Calculated properties

ligand-exchange pathway from MoO2Br2 + AlI3 to MoO2BrI + AlBrI2 in the gas phase
functional: collision theory for hard spheres 5 Å across
remark: not checked against measurements; no saddle was found, and the real rate may be far lower
log10 of the upper-bound bimolecular rate constant in cm³/(molecule·s) at 100 °C (high-pressure limit): -9.8
log10 of the upper-bound bimolecular rate constant in cm³/(molecule·s) at 200 °C (high-pressure limit): -9.7
log10 of the upper-bound bimolecular rate constant in cm³/(molecule·s) at 300 °C (high-pressure limit): -9.7
log10 of the upper-bound bimolecular rate constant in cm³/(molecule·s) at 400 °C (high-pressure limit): -9.7

nitrogen substituted on the oxygen site at the 180° domain wall on (010) in ferroelectric Pca2_1 HfO2, DW type: tetragonal pattern conserved with no polar-layer offset, charge: -1, defect position in nonpolar parent cell: (0.25, 0.25, 0.25), site: 4-fold O, DW area per defect: 53 Å²
functional: r2SCAN on r2SCAN+rVV10 geometries
remark: not checked against measurements; uncorrected for its images' field, which can attract the wall
defect–domain-wall binding energy (positive = attractive): 0.004 eV
energy difference between the two domains (absolute value): 0.001 eV

gaseous BH(NH3), name: amminehydridoboron
functional: PBE0-D3(BJ)//ωB97X-D3(BJ)
remark: not checked against measurements; a ground state's spin is unsure
ionization energy without geometry relaxation: 6.38 eV
ionization energy (adiabatic): 6.00 eV

gaseous InCl(NEt2), name: chloro(diethylamido)indium
functional: r2SCAN-D4//ωB97X-D3(BJ)
remark: not checked against measurements; the ion is at best metastable
ionization energy (adiabatic): 6.99 eV

amorphous SiO2 slab bearing 4.1 OH per square nanometer of surface, band of the bend of OH bonded to Si (the lower in wavenumber of 2 such; one mode per cell) at the reacting site after the step O-H* + O-SiMe2(NMe2)* → (O)2SiMe2* + HNMe2 (earlier: SiMe2(NMe2)2 binds at O-H and loses NMe2 as HNMe2), 1.5 nm² supercell
functional: r2SCAN+rVV10
remark: not checked against measurements; one small patch, and a learned potential made the glass; the product may have lower forms
IR intensity per cell from the dynamic dipole normal to the surface: 48 km/mol

SiO2 on polar 4H-SiC surfaces, Si atom (bonded to 4 C at 1.79 to 1.92 Å; 1.8 Å from the defect's centre; 1.4 Å into the 4H-SiC from the interface at the C face (000-1) of 4H-SiC) at a C dangling bond (backed by three Si) (charge -1; 0.8 Å into the 4H-SiC from the interface at the C face (000-1) of 4H-SiC) in a stack
functional: r2SCAN ΔSCF on HSE06 geometries
remark: atoms' shifts narrowly missed their lab check; one small model of the interface; the frozen core made Si's shifts 12% too large in test molecules
Si 2p CLS vs. the mean BE inside defect-free 4H-SiC: -1.01 eV

gaseous Mo(PMe3)2⁺, sextet, cation of: bis(trimethylphosphine)molybdenum
functional: r2SCAN-D4//ωB97X-D3(BJ)
ΔE_elec (quartet − sextet): 0.72 eV

IrO2(110) (clean surface)
functional: r2SCAN on r2SCAN+rVV10 geometries
remark: the thin slab distorts
electron work function: 6.10 eV

pristine W(110), reaction MoCp2H2 → MoC10H10* + H* + H* (in which further bonds part too; MoCp2H2 = bis(cyclopentadienyl)dihydridomolybdenum), 1.13 nm² surface unit cell
functional: optB88-vdW//r2SCAN+rVV10
remark: not checked against measurements; other bonds change too; the path is probably at a poor site
reaction energy to the adsorbed products, relative to the separated reactants: -3.67 eV

gaseous ethylbenzene (PhEt), C atom (bonded to H and 2 C; the 3rd highest in binding energy of 3 such; one of 2 alike), free molecule
functional: r2SCAN+rVV10
bond length d(C-H): 1.09 Å
carbon–carbon bond length: 1.39 Å

pair of neutral As and Zr atoms in vacuum, lowest state found, referenced to the free atoms
functional: scalar-relativistic ωB97M-V
remark: not checked against measurements
energy relative to the separated atoms at R = 0.7 Å: 631.6 eV
energy relative to the separated atoms at R = 0.8 Å: 383.6 eV
energy relative to the separated atoms at R = 0.9 Å: 244.8 eV
energy relative to the separated atoms at R = 1 Å: 159.9 eV
energy relative to the separated atoms at R = 1.1 Å: 105.1 eV
energy relative to the separated atoms at R = 1.2 Å: 68.71 eV

polar orthorhombic (Pca21) ZrO2 with Er on 6.25% of the cation sites and compensating vacancies on 1.56% of the O sites, (111) film at -2% biaxial strain, one quasi-random Zr30Er2O63 cell, single domain, axis 1 the long one and 3 along the polarization as counted from fluorite
functional: LDA
remark: not checked against measurements
elastic constant C11: 413 GPa
elastic constant C22: 393 GPa
elastic constant C33: 373 GPa
elastic constant C23: 140 GPa
elastic constant C13: 156 GPa
elastic constant C12: 193 GPa

AlCl3 on unpassivated, bare Cu(111), molecularly adsorbed at 1.14 per nm²
functional: RPA@PBEsol//r2SCAN+rVV10
remark: not checked against measurements; counts from the monomer, though the vapour can be largely dimers
adsorption energy (negative if bound): -1.02 eV

gas-phase dissociation MoCp2F2⁺ → MoCp2F + F⁺
functional: ωB97M-V//ωB97X-D3(BJ)
remark: not checked against measurements
dissociation energy at 0 K: 14.94 eV

amorphous mixed oxide of indium, gallium and zinc in the atomic proportions 1:3:6, Zn atom (bonded to 5 O; 3.78 Å from the defect) at an O vacancy holding two H (charge +2; as one H on metal and a hydroxyl; the missing O was bonded to 1 In, 1 Ga and 2 Zn; nearest metals Ga at 1.9 Å, Zn at 2.0 Å, Zn at 2.2 Å, In at 3.1 Å and Ga at 3.5 Å)
functional: r2SCAN
remark: such values missed their lab check; a learned potential made the glass
C_Q(⁶⁷Zn): 9.1 MHz
η (EFG): 0.76

alpha-aluminum(III) oxide, Cr substitutional on Al, charge 0, spin 3/2, about C3 symmetry, nucleus: Al with 6 O at 1.85 to 1.99 Å, 2.64 Å from the atom with the most spin
functional: DD-PBE0 on HSE06 geometries
e²qQ/h of ²⁷Al: 2.87 MHz
spin density integrated over the atom's Voronoi cell: 0.001 electrons

non-crystalline InGaZnO4, In atom (neighbours O at 2.07, 2.08, 2.15, 2.17 and 2.18 Å; nearest metal In at 3.19 Å; 4.97 Å from the defect) at an O vacancy (charge +1; the missing O was bonded to 2 In, 1 Ga and 1 Zn; nearest metals In at 2.1 Å, In at 2.2 Å, Ga at 2.4 Å, Zn at 2.5 Å and In at 3.2 Å)
functional: r2SCAN
remark: a learned potential made the glass; this form is never the stable one in HSE06
local s spin magnetization inside the PAW sphere: 0.002 electrons
p-orbital spin population in the atom's PAW sphere: 0.000 electrons
d-orbital spin population in the atom's PAW sphere: 0.001 electrons

hydroxylated β-Ga2O3(010), with 5.8 terminal OH and 5.8 bridging OH per nm², reaction O-H* + SnMe4 → O-SnMe3* + CH4 (first ligand exchange), 1.37 nm² cell
functional: ωB97M-V//r2SCAN+rVV10
remark: r2SCAN+rVV10 missed its lab check on barriers
activation barrier relative to the adsorbed state: 1.55 eV
ETS relative to separated reactants: 0.91 eV
reverse barrier height with respect to the products in their adsorbed state: 2.16 eV
overall reaction barrier, maximum energy rise from any state to a subsequent state, including product desorption: 1.55 eV

BN [P63/mmc], cleavage on the (0001) plane, layered hexagonal structure, cut between atomic planes 3.26 Å apart, with B and N outermost on both sides
functional: r2SCAN+rVV10
rigid-body separation energy E_sep at a crack opening of 0.15 Å: 0.011 J/m²
rigid-body separation energy E_sep at a crack opening of 0.3 Å: 0.037 J/m²
rigid-body separation energy E_sep at a crack opening of 0.45 Å: 0.069 J/m²
rigid-body separation energy E_sep at a crack opening of 0.55 Å: 0.092 J/m²
rigid-body separation energy E_sep at a crack opening of 0.6 Å: 0.104 J/m²
rigid-body separation energy E_sep at a crack opening of 0.8 Å: 0.148 J/m²

polar Pca2₁ HfO2 containing Sm on 12.5% of cation sites together with compensating O-site vacancies on 3.12% of O sites, zero pressure, one Hf28Sm4O62 SQS
functional: r2SCAN+rVV10
remark: not checked against measurements
arithmetic mean of the Voigt and Reuss bulk moduli: 205 GPa
Hill-averaged shear modulus: 90 GPa

amorphous In-Ga-Zn oxide (In:Ga:Zn = 1:2:1), O atom (bonded to 2 Ga and 1 Zn; to 1 In, 2 Ga and 1 Zn without the defect; 3.04 Å from the defect) at interstitial H (charge -1; as H on metal; nearest metals Zn at 1.6 Å, In at 1.9 Å, Ga at 2.8 Å, In at 2.9 Å and In at 2.9 Å)
functional: r2SCAN
remark: not checked against measurements; a learned potential made the glass; usually not the lowest form at this charge; without the cell's charged background, about 0.2 eV higher per unit of positive charge; with the core hole its sign may differ
initial-state O 1s core-level binding energy shift relative to the O average in the defect-free film: -0.27 eV
initial-state O 1s core-level binding energy shift relative to the same atom in the defect-free structure: -0.49 eV

added tin atom in amorphous SiOₓ at x = 1.5, EF = E_CBM − Eg/2
functional: DD-PBE0 on r2SCAN geometries
remark: not checked against measurements; the glass is a bond-switching model; no lower charge was tried
ground-state charge state: 0.00 e

amorphous mixed oxide of indium, gallium and zinc in the atomic proportions 2:2:1, O atom (bonded to 2 Ga and 1 Zn at 1.87 to 1.95 Å), quenched structure 7, no defects
functional: r2SCAN with semicore states
remark: such values missed their lab check; a learned potential made the glass
NQCC C_Q for ¹⁷O: 3.68 MHz

AgAuZn2 [Fm-3m]
functional: r2SCAN
cell length a: 6.2844 Å
measured: a = 6.296 Å (diffraction)

gas-phase reaction GaMe3(py) → GaMe3 + pyridine, py: pyridine
functional: a collision-limit estimate on CCSD(T)//PBE0-D3(BJ)
remark: not checked against measurements
log₁₀ of the upper-bound high-pressure-limit rate coefficient in s⁻¹ at 200 °C: 9.2
log₁₀ of the upper-bound high-pressure-limit rate coefficient in s⁻¹ at 300 °C: 10.7
log₁₀ of the upper-bound high-pressure-limit rate coefficient in s⁻¹ at 400 °C: 11.8

ferroelectric Pca2_1 Hf0.5Zr0.5O2(001) film sandwiched between Ti-terminated TiN(111) electrodes under short-circuit conditions, 8 cation planes thick, ordered alloy, rock-salt TiN strained to fit the film, abrupt single-domain model, polarization counted from cubic fluorite, with 1/6 O removed for each outermost cation at its top interface, at the bottom electrode
functional: RPBE on r2SCAN+rVV10 geometries
remark: the same calculation in r2SCAN+rVV10 missed its lab check; a band edge is near the Fermi level in r2SCAN+rVV10, so carriers may spill into the film; includes any change in the interface's bonding
ΔφBn on switching P from pointing toward the electrode to pointing away from it: 0.29 eV

the aqueous half-reaction [TiO(OH)3]⁻ + H2O + H⁺ + e⁻ ⇌ [Ti(OH)4(H2O)]⁻
functional: ωB97M-V/C-PCM//B3LYP-D4 with no outer waters
remark: the same calculation in ωB97M-V/SMD missed its lab check
standard reduction potential vs. SHE: -0.83 V

zincblende carborundum, C vacancy paired with a N substitutional on C, most stable configuration of each charge state
functional: r2SCAN
remark: one charge would lose its carrier to a band; not checked against measurements
acceptor ionization energy (−/0): 1.78 eV
pressure coefficient of the (0/-1) charge transition level with respect to the valence band edge: 7 meV/GPa
pressure coefficient of EC − ε(0/-1): -10 meV/GPa

solid Ni(C12H28NP2Se)2 (C12H28NP2Se has SMILES CC(C)P(N=P([Se-])(C(C)C)C(C)C)C(C)C), P21/c molecular crystal with 2 formula units in the primitive unit cell
functional: PBE0-D4//rev-vdW-DF2
remark: the same calculation in rev-vdW-DF2 missed its lab check on differences between like compounds; melting and decomposition are ignored; this method overstates metal-organics' vapor pressures, on average over tenfold
log10 VP (Pa, 25 °C): -8.6
log10 VP (Pa, 275 °C): 4.2
log10 VP (Pa, 325 °C): 5.5
log10 VP (Pa, 375 °C): 6.5
sublimation point at 1 Torr: 482 K

thermal ALD of CuAl2 on Al-terminated θ-CuAl2(001) from [Cu(Me-amd)]2, then AlH3(N(CH3)3), doses: 10 Pa for 2 s then 100 Pa for 10 s, with 5 s purges, Me-amd: N,N'-dimethylacetamidinate
functional: a mean-field microkinetic model on optB88-vdW//rev-vdW-DF2 (worse than guessing on published processes)
remark: this model missed its lab check; growth from the precursor alone may be false; the precursor already loosens a ligand as it lands; the model has no sink for the precursor's carbon, so any that stays limits growth; saturation is unsure, as dense layers rebuild the surface; unlimited, CVD-like growth from an endless supply of gas, off the film's composition, with solid C favoured; the co-reactant alone keeps depositing its own metal
net Al growth per cycle at 300 °C: 0.00 atoms/nm²
net Cu growth per cycle at 300 °C: 200 atoms/nm²

aqueous conversion of [WO2(OH)(H2O)3]⁺ (distorted octahedral, singlet) to [WO(OH)3(H2O)2]⁺ (octahedral, singlet), any H2O consumed or released counted as liquid water
functional: ωB97M-V/SMD//B3LYP-D4 with no outer waters
remark: not checked against measurements
ΔG° at 25 °C: -1.2 kJ mol⁻¹

1,3-CHD/Ir(211), chd: 1,3-cyclohexadiene
functional: r2SCAN+rVV10//rev-vdW-DF2
remark: the same calculation in rev-vdW-DF2 missed its lab check on binding energies
adsorption Gibbs free energy ΔG_ads(T, p) at T = 200 °C and p = 10 Pa, harmonic approximation: -2.49 eV
adsorption Gibbs free energy ΔG_ads(T, p) at T = 300 °C and p = 10 Pa, harmonic approximation: -2.21 eV
adsorption Gibbs free energy ΔG_ads(T, p) at T = 400 °C and p = 10 Pa, harmonic approximation: -1.93 eV